First-principles data

When Ru4Al (space group I4/m, tetragonal) is calculated with r²SCAN, the volume per atom is 13.7 A^3/atom.

We ran GGA-PBEsol on VMoGe4 (space group Cmmm) and found that its volume per atom is 14.6 A^3/atom.

When Ni3Si4 (space group C2/m, monoclinic) is calculated with GGA-PBEsol, the volume per atom is 12.4 A^3/atom.

When Mg3V2O8 (space group R-3m) is calculated with HSE, the volume per atom is 10.9 A^3/atom.

When In2ZrI6 (space group R-3) is calculated with rVV10, the volume per atom is 40.6 A^3/atom.

When BaCa3Mg4P4H4 (space group I4mm) is calculated with HSE, the volume per atom is 18.7 A^3/atom.

We ran r2SCAN+D3(BJ)-ATM on AgBi2SbTe4 (space group I4/mmm) and found that its volume per atom is 30.8 A^3/atom.

When RuCo2NiRh2Al6 (space group Pmm2, orthorhombic) is calculated with GGA-PBEsol, the volume per atom is 12.3 A^3/atom.

We ran HSE on Al3Ga3As2Sb4 (space group C222, orthorhombic) and found that its volume per atom is 21.6 A^3/atom.

We ran r²SCAN on Ti3Nb2MoSi2 (space group C2, monoclinic) and found that its volume per atom is 15.6 A^3/atom.

When Ta7Rh6 (space group R-3m, rhombohedral) is calculated with PET-MAD-S 1.6 (machine-learned potential), the volume per atom is 16.1 A^3/atom.

We ran MACE-MPA-0 (machine-learned potential) on Rh2Ga2Ge (space group P-3m1) and found that its volume per atom is 16.1 A^3/atom.

When NaLiTiF6 (space group P312, trigonal) is calculated with HSE, the volume per atom is 11.6 A^3/atom.

We ran GGA-PBEsol on Cu2ZnGeTe4 (space group C2, monoclinic) and found that its volume per atom is 26.7 A^3/atom.

When Co3CuAu4In4 (space group P2/m, monoclinic) is calculated with GGA-PBEsol, the volume per atom is 18.1 A^3/atom.

When Sr4Mn3ReSi4 (space group I-42m) is calculated with N12, the volume per atom is 22.7 A^3/atom.

When Ba3Fe2ZnO9 (space group P-3m1) is calculated with GGA-PBEsol, the volume per atom is 12.2 A^3/atom.

When MgAg3 (space group P63/mmc) is calculated with r²SCAN, the volume per atom is 17.5 A^3/atom. In the lab, MgAg3 (Pm-3m) shows a volume of 17.34 Å³/atom (diffraction).

We ran WC on Ba4GaGe7 (space group P-6m2, hexagonal) and found that its volume per atom is 27.4 A^3/atom.

We ran r2SCAN+SOC on Zr3RuLiZn (space group I4/mmm, tetragonal) and found that its volume per atom is 18.0 A^3/atom.

When CaMg2CdTeSe3 (space group Immm, orthorhombic) is calculated with rMS-RPBEl, the volume per atom is 25.0 A^3/atom.

When Zr2TiNi4Ge4 (space group Immm, orthorhombic) is calculated with GGA-PBEsol, the volume per atom is 14.4 A^3/atom.

We ran MS2 on Sb4SiS8 (space group F-43m) and found that its volume per atom is 25.6 A^3/atom.

We ran PET-OMat-S (machine-learned potential) on Ta6MnFeIr8 (space group Immm, orthorhombic) and found that its volume per atom is 15.4 A^3/atom.